DFT results

[PBE] Hf3S4Se2 (space group P-3m1), Se-site Sb (Sb_Se), 1 in 8 (remark: doubtful: it includes the strain energy of another functional's geometry): substitution energy = 2.4 eV
[optB88-vdW] chalcopyrite ZnGeAs2, Zn-site Cd (Cd_Zn), 1 in 8 (remark: doubtful: it includes the strain energy of another functional's geometry): substitution energy = 0.5 eV
[LDA] Al5PAs3Sb (space group Cm), (010) surface, 8.1 Å film: electron affinity = 4.2 eV
[r²SCAN] titanium nickel silicide TiNiSi2 (space group P4/mmm), Ti-site Zr (Zr_Ti), 25% Zr: density of states within about 0.4 eV of the Fermi level = 0.437 states/eV per atom
[PBEsol] Ag(001) (space group Fm-3m), 12.2 Å film: work function = 4.4 eV [experimental value: work function 4.64 eV (fcc, single crystal, (001) face)]
[r²SCAN] β-cristobalite SiO2(110) (space group I-42d), 10.7 Å film (remark: doubtful: it includes the strain energy of another functional's geometry): surface energy = 2.1 J/m² [experimental value: SiO2 (amorphous): mean surface energy 0.26 J/m² (296 K, total surface energy (enthalpy), heat of solution)]
[HSE06@PBE] Al8Te4SeS3, nanosheet (remark: doubtful): ionization potential = 5.4 eV
[rigid-ion Morse (force field)] magnesium zinc oxide Mg5ZnO6 (space group C2/m), (100) face, 6.4 Å film: surface energy = 1.1 J/m²
[PBE] Y3Au2, (100) film, about 8 Å thick: density of states within about 0.2 eV of the Fermi level = 1.169 states/eV per atom
[PBEsol] yttrium scandium aluminum oxide Y2ScAlO6 (space group P-6m2), (11-20) face, 3.5 Å film: ionization potential = 5.9 eV
[PET-MAD-S 1.6 (machine-learned potential)] In3P2Sb (space group P3m1): elastic constant C44 = 23.39 GPa, Poisson's ratio (Hill average) = 0.300, Vickers hardness (empirical estimate) = 3.865 GPa, longitudinal speed of sound in a polycrystal = 4.188 km/s, transverse speed of sound in a polycrystal = 2.236 km/s, elastic Debye temperature = 243.3 K
[HSE06@PBE] BiSbSeTe2 (space group R3m) (remark: doubtful: the gap is so narrow that the bands may be crossed or inverted): theoretical smallest direct gap = 0.041 eV
[PBEsol] Nb2BP(11-20) (space group P63/mmc), 8.4 Å film: work function = 4.1 eV
[r2SCAN+D3(BJ)] Bi3SbTe6 (space group Pm), nanosheet, 2 layers (remark: doubtful): ionization potential = 5.1 eV
[PET-OMat-S (machine-learned potential)] GeSi2N4(010) (space group P21/m), 7.4 Å film: surface energy = 2.4 J/m²
[PBEsol] In2SeS (space group Pmn21), N substituting for S, 25% N: lattice constant a = 3.935 Å, lattice constant b = 10.84 Å, lattice constant c = 4.355 Å, mean distance from the doped site to its 3 nearest neighbours = 2.108 Å, change in volume per atom = -4.353 %
[rVV10] 2H-MoTe2 (space group P63/mmc), sheet, 3 layers: theoretical smallest direct gap = 0.967 eV [experimental value: MoTe2 (P63/mmc): smallest direct gap 1.06 eV (roughly, as the A exciton's energy, at an unstated temperature, by spectroscopic ellipsometry, on exfoliated multilayer flakes)]
[PBE+D3(BJ)] gallium selenide GaSe (space group P-6m2), Ga-site Si (Si_Ga) (site 1 of 2), 1 in 16 (remark: doubtful): net spin moment of the cell = 0.186 μB, largest spin moment on one atom = 0.015 μB
[PBE] lithium cobalt arsenide LiCoAs (space group P4/nmm) (remark: doubtful): density of states within about 0.4 eV of the Fermi level = 0.616 states/eV per atom
[PBE+D3(BJ)] WMo2ReS8 (space group Pmm2): lattice constant a = 3.137 Å, lattice constant b = 12.07 Å, lattice constant c = 5.456 Å
[LDA] gallium aluminum phosphide Ga4AlP5 (space group Imm2), neutral P vacancy (V_P) (next to 2 Al and 2 Ga), 30-atom cell (remark: doubtful): net spin moment of the cell = 0.078 μB, largest spin moment on one atom = 0.018 μB
[LDA] intermetallic Ag2NiSn(100) (space group P4/nmm), 8.4 Å film (remark: doubtful: it includes the strain energy of another functional's geometry): surface energy = 1.2 J/m²
[PBE+D3(BJ)] BiSbS3 (space group P21/m): energy of formation = -0.4 eV per atom
[EAM (force field)] intermetallic MgAg2 (space group Cmcm): volume = 19 Å³ per atom